Computed values

TlInSeCl6 [I-4] by HLE17 -> calculated band-gap energy 2.28 eV
zinc-blende gallium mononitride by r²SCAN -> calculated band-gap energy 2.12 eV; vs lab value: band gap = 3.3 eV (zincblende, 0 K)
W2InGaO8 [Imm2], under 1.5 GPa by HSE12 -> calculated band-gap energy 0.00 eV
K4GaBr5 [I4] by MN12-SX -> calculated band-gap energy 4.15 eV
chalcopyrite magnesium silicon arsenide by evGW0@r²SCAN -> calculated band-gap energy 1.86 eV; vs lab value: band gap = 1.83 eV
TiSn3C4 [R3m] by r²SCAN -> calculated band-gap energy 1.19 eV
iron monoaluminide [Imma], +3% (001) biaxial strain by WC -> calculated band-gap energy 0.00 eV; vs lab value: unstrained FeAl (Pm-3m): band gap = 0 eV (metallic, no gap)
Sr2CaBN3 [P4/mmm] by rSCAN -> calculated band-gap energy 1.23 eV
Mg5ZnO6 [P4/mmm], under 1.5 GPa by r²SCAN0 -> calculated band-gap energy 5.99 eV
B2NAs [P-4m2] by ωB97X -> calculated band-gap energy 5.62 eV
CeOHI [R-3m] by HSE06+D3(BJ) -> calculated band-gap energy 1.67 eV
KIrS2 [R-3m] by TASK -> calculated band-gap energy 1.95 eV
Zn3CdO2S2 [C2] by r²SCAN -> calculated band-gap energy 1.38 eV
MgHg3SSe2Te [Cm], -1.2% biaxial strain in the (100) plane by HSE06 -> calculated band-gap energy 0.87 eV
AsSb3STe5 [R3m] by SCAN+rVV10 -> calculated band-gap energy 0.32 eV
Y6Zn3AlGa2 [Immm], +2.4% uniaxial strain along [001] by HSE06 -> calculated band-gap energy 0.00 eV